Simulation summary

With sX-LDA, we obtain for open-framework Si (Si24) a theoretical smallest direct gap of 0.807 eV. Experiment gives Si (Cmcm) a smallest direct gap of 1.51 eV (single crystal, optical absorption).
Calculations on ZrSn3S7Se (P3m1) (+1.12% shear strain between [11-20] and [1-100]) with HSE06+D3(BJ) yield a theoretical smallest direct gap of 1.770 eV, an energy relative to the unstrained cell of 0.469 meV/atom and a shear stress of 0.609 GPa.
Calculations on cubic Ir2ZnTe4 (Fd-3m) with HSE06 yield a theoretical smallest direct gap of 1.364 eV.
With HSE06, we obtain for Mg2BeS3 (Cc) a theoretical smallest direct gap of 4.631 eV.
Calculations on Zn2SnGeP4 (I-4) with GGA-PBEsol yield a theoretical smallest direct gap of 1.083 eV.
Calculations on Na2LiTlI4 (Cmmm) (+0.5% biaxial strain in the (010) plane) with RS-DDH yield a theoretical smallest direct gap of 4.794 eV.
Calculations on SrZn2O3 (Immm) (-1.5% biaxial strain in the (001) plane) with RS-DDH yield a theoretical smallest direct gap of 4.140 eV.
With B3PW91, we obtain for monoclinic ordered Sc0.5In0.5YN2 (C2/m) a theoretical smallest direct gap of 2.799 eV.
With HSE06, we obtain for scheelite-type WCaO4 a theoretical smallest direct gap of 5.590 eV.
With DD-RSH-CAM, we obtain for orthorhombic ordered Cd0.5Hg0.5S0.75Se0.25 (Pmm2) a theoretical smallest direct gap of 1.239 eV.
Calculations on ScO2 (C2/m) (+3% uniaxial strain along [100]) with r2SCAN0 yield a theoretical smallest direct gap of 6.483 eV.
Calculations on tetragonal ordered Ga0.75Al0.25N (I-42m) (under uniaxial strain of -1.5% in the [001] direction) with r²SCAN yield a theoretical smallest direct gap of 2.791 eV. As measured, Ga0.75Al0.25N (alloy, P63mc) has a band gap of 3.95 eV (film, 106 nm, 300 K, spectroscopic ellipsometry).
With HSE06, we obtain for orthorhombic Sb2GeO5 (Cmc21) a theoretical smallest direct gap of 3.614 eV.
Calculations on rhombohedral ordered Cd0.4Zn0.6S0.4Te0.6 (R3m) (under biaxial strain of +2.4% in the (0001) plane) with r²SCAN yield a theoretical smallest direct gap of 0.661 eV.
Calculations on monoclinic Sr6STeSe4 (C2/m) with r²SCAN yield a theoretical smallest direct gap of 2.954 eV.
Calculations on tetragonal ordered Mg0.5Cd0.5GeAs2 (I-4) with HSE06 yield a theoretical smallest direct gap of 1.041 eV.
With HSE06, we obtain for monoclinic SnPb2MgTe4 (P2/m) a theoretical smallest direct gap of 0.718 eV and a hole mass (harmonic mean over directions) of 0.072 m_e.
With GGA-PBEsol, we obtain for orthorhombic NaLaSrSSe2 (Cmcm) (in the unit cell of SrLaAgSSe2) a theoretical smallest direct gap of 1.948 eV.
Calculations on tetragonal ordered Sn0.1Si0.9 (I-4) with B1WC yield a theoretical smallest direct gap of 1.891 eV.
Calculations on tetragonal ordered Rb0.5K0.5LiTe (P4mm) with DD-r2SCANH yield a theoretical smallest direct gap of 3.999 eV.
Calculations on half-Heusler CoTiAs (pressurized to 8 GPa) with SCAN yield a theoretical smallest direct gap of 2.427 eV.
Calculations on pyrite-type GeN2 (Pa-3) (+1.5% biaxial strain in the (001) plane, other dimensions held) with HSE06 yield a theoretical smallest direct gap of 3.957 eV.
Calculations on K2HfF4BrCl (Cm) with N12-SX yield a theoretical smallest direct gap of 6.767 eV.
With CAM-B3LYP, we obtain for beta-GaSe (under uniaxial strain of -1.5% in the [1-100] direction) a theoretical smallest direct gap of 4.512 eV. Experimentally, unstrained GaSe (P63/mmc) has a smallest direct gap of 1.97 eV (powder, diffuse reflectance).
Calculations on triclinic VCsOBr3Cl (P1) with HSE06 yield a theoretical smallest direct gap of 2.099 eV.
Calculations on tetragonal Ga7As6Bi (I-4m2) with HISS yield a theoretical smallest direct gap of 0.766 eV.
With GGA-PBEsol, we obtain for orthorhombic ordered Rb0.5Li0.5Br (Immm) a theoretical smallest direct gap of 4.149 eV.
Calculations on monoclinic CO2 (C2) with HISS yield a theoretical smallest direct gap of 11.51 eV.
Calculations on trigonal Zn4Mg2SeTe5 (P3m1) with HSEsol yield a theoretical smallest direct gap of 1.584 eV.
Calculations on tetragonal Ca2Sr2Sb2S (I4/mmm) with HSE06 yield a theoretical smallest direct gap of 1.694 eV.
Calculations on Ca3Sn2PbTe6 (C2/m) (+0.5% biaxial strain in the (001) plane) with HSE06 yield a theoretical smallest direct gap of 0.763 eV, an energy relative to the unstrained cell of 0.438 meV/atom and a mean in-plane stress, positive in tension of 0.425 GPa.
Calculations on α-SrSiO3 (C2/c) (under biaxial strain of +3.6% in the (001) plane) with evGW@r2SCAN yield a theoretical smallest direct gap of 7.737 eV.